DFT results

- ordered NaMgAs0.5Sb0.5 in #99: DFT (PBEsol) (remark: without LO-TO splitting) highest-frequency Γ mode without LO–TO splitting 293 cm-1
- MgGePAs in #24, in the unit cell of MgSnPAs: DFT (PBEsol) (remark: without LO-TO splitting) highest-frequency Γ mode without LO–TO splitting 303 cm-1
- Zn2CaSiAs in #107: hybrid DFT (HSE06) (remark: without LO-TO splitting) highest-frequency Γ mode without LO–TO splitting 289 cm-1
- ordered Si0.5Sn0.5O2 in #14: DFT (PBEsol) (remark: without LO-TO splitting) highest-frequency Γ mode without LO–TO splitting 819 cm-1
- VBaN3 in #63, under 16 GPa pressure: PET-MAD-S 1.6 (machine-learned potential) (remark: without LO-TO splitting) highest-frequency Γ mode without LO–TO splitting 1260 cm-1
- In3Ti in #139: PET-MAD-S 1.6 (machine-learned potential) (remark: without LO-TO splitting) highest-frequency Γ mode without LO–TO splitting 197 cm-1
- YZnSn2 in P4/nmm: DFT (PBEsol) (remark: without LO-TO splitting) highest-frequency Γ mode without LO–TO splitting 186 cm-1
- Ta2YLuO8 in #3, in the unit cell of LaYTa2O8: DFT (PBEsol) (remark: without LO-TO splitting) highest-frequency Γ mode without LO–TO splitting 768 cm-1
- Cs2CaCd2S4 in C2/m, -2.4% uniaxial strain along [100]: DFT (PBEsol) (remark: without LO-TO splitting) highest-frequency Γ mode without LO–TO splitting 297 cm-1
- SnInYSrO6 in #146: r2SCAN+D3(BJ)-ATM (remark: without LO-TO splitting) highest-frequency Γ mode without LO–TO splitting 645 cm-1
- Mg4O3S in I-42m, at 12 GPa: DFT (PBEsol) (remark: without LO-TO splitting) highest-frequency Γ mode without LO–TO splitting 605 cm-1
- ordered PbGeS0.5Te1.5 in #160, (0001) biaxial strain, ε = +3.6%: DFT (r2SCAN) (remark: without LO-TO splitting) highest-frequency Γ mode without LO–TO splitting 189 cm-1
- ZnCaFr2I6 in #164: PET-MAD-S 1.6 (machine-learned potential) (remark: without LO-TO splitting) highest-frequency Γ mode without LO–TO splitting 209 cm-1
- MgP2O6 in #162, in the unit cell of MgAs2O6: SevenNet-0 (machine-learned potential) (remark: without LO-TO splitting) highest-frequency Γ mode without LO–TO splitting 787 cm-1
- marcasite FeS2 in #58, under 2 GPa pressure: DFT (PBEsol) (remark: without LO-TO splitting) highest-frequency Γ mode without LO–TO splitting 489 cm-1; vs experiment: FeS2 (Pnnm) at ambient pressure: highest zone-centre phonon 455 cm⁻¹ (Raman scattering)
- ordered CdSe0.6Te0.4 in #44, +1.6% (010) biaxial strain, out-of-plane dimension fixed: DFT (PBEsol) (remark: without LO-TO splitting) highest-frequency Γ mode without LO–TO splitting 180 cm-1
- Al2NbTi in #225: DFT (LDA) (remark: without LO-TO splitting) highest-frequency Γ mode without LO–TO splitting 312 cm-1
- ordered Ag2Si0.5Ge0.5O3 in #8: MACE-MPA-0 (machine-learned potential) (remark: without LO-TO splitting) highest-frequency Γ mode without LO–TO splitting 892 cm-1
- Lu2CN2O2 in P-3m1: DFT (PBEsol) (remark: without LO-TO splitting) highest-frequency Γ mode without LO–TO splitting 2140 cm-1
- Sn2TiSe6 in #12, (001) biaxial strain, ε = -3%: rVV10 (remark: without LO-TO splitting) highest-frequency Γ mode without LO–TO splitting 251 cm-1
- AuCsBr6 in #148: PET-MAD-S 1.6 (machine-learned potential) (remark: without LO-TO splitting) highest-frequency Γ mode without LO–TO splitting 222 cm-1
- Heusler AlRh2Mn: hybrid DFT (HSE06) (remark: without LO-TO splitting) highest-frequency Γ mode without LO–TO splitting 289 cm-1
- BeCd3S2Se2 in #160: DFT (r2SCAN) (remark: without LO-TO splitting) highest-frequency Γ mode without LO–TO splitting 592 cm-1
- W2ZrTa3 in #123, uniaxially strained by +3% along [001]: DFT (PBEsol) (remark: without LO-TO splitting) highest-frequency Γ mode without LO–TO splitting 183 cm-1